First-principles data

Q: What does r²SCAN give for HgMgSeTe in R3m (remark: without LO-TO splitting)?
A: The ω_max(Γ) is 288 1/cm.

Task: estimate the LDA result for Ni2AgPb in I4/mmm (remark: doubtful: it includes the strain energy of another functional's geometry).
Answer: relative energy vs. the I4/mmm polymorph 0.21 meV per atom

Q: What does HSEsol give for SiGe4C3 in I-42m (+3% biaxial strain in the (100) plane)?
A: The calculated energy band gap is 0.85 eV.

Q: What does LDA give for RuFe3Cd4 in P4/mmm?
A: The density of states N(E) averaged over approximately EF ± 0.2 eV is 0.914 states/eV per atom, the electron spin polarization in an energy window around EF is -62.10 % and the largest local spin magnetic moment μ_spin is 2.475 μB.

Task: estimate the PBEsol result for IrPt2Cu3 in Pmmm.
Answer: volume per atom 13.2 Å³ per atom

Task: estimate the LDA result for KBaAs in F-43m (on the lattice of KBaSb).
Answer: electron effective mass 0.20 m_e

Task: estimate the r²SCAN result for zinc(II) sulfide in P3m1 (+2% biaxial strain in the (10-10) plane, other dimensions held).
Answer: ⟨dNN⟩ 2.356 angstrom, distance from sulfur to the closest atom in its first coordination shell 2.354 angstrom and distance from sulfur to the furthest atom in its first coordination sphere 2.375 angstrom

Q: What does AM05 give for Rb2Hg3Ti2S8 in P-1 (remark: doubtful: it includes the strain energy of another functional's geometry)?
A: The formation enthalpy is -0.89 eV per atom.

Task: estimate the r²SCAN result for Co2CuAl4 in I4/mmm (remark: doubtful).
Answer: C12 69.54 GPa

Experiment gives Tl2S (P-3m1) a volume of 28.71 Å³/atom (diffraction).
Q: What does MS2 give for thallous sulfide in P-3m1 (remark: doubtful: it relaxed to a cell whose proportions differ from the given one's by over 8%)?
A: The volume per atom is 29.1 Å³ per atom.

Task: estimate the r²SCAN+D3(BJ) result for TaWMoS6 in Cm (-2% biaxial strain in the (001) plane).
Answer: density of states N(E) averaged over approximately EF ± 0.2 eV 0.294 states/eV per atom, E_strained − E_unstrained 7.623 meV per atom and direction-averaged in-plane stress σip (positive for tension) -3.344 GPa

Q: What does PBEsol give for Ta2TiWCo8 in P-4m2?
A: The volume per atom is 11.9 Å³ per atom.

Q: What does HSE06 give for ZnPbO3 in R3c (on the lattice of ZnMoO3)?
A: The calculated direct gap Eg,dir is 1.365 eV.

Q: What does PBEsol give for Fe7Al in Fm-3m?
A: The volume per atom is 11.3 Å³ per atom.

Task: estimate the PBEsol result for HfTi2Zn2Al2 in P2/m.
Answer: volume per atom 16.0 Å³ per atom

Task: estimate the PET-OMat-S (machine-learned potential) result for Nb2Mn3Pt in P6_3/mmc (remark: without LO-TO splitting).
Answer: ω_max(Γ) 317 1/cm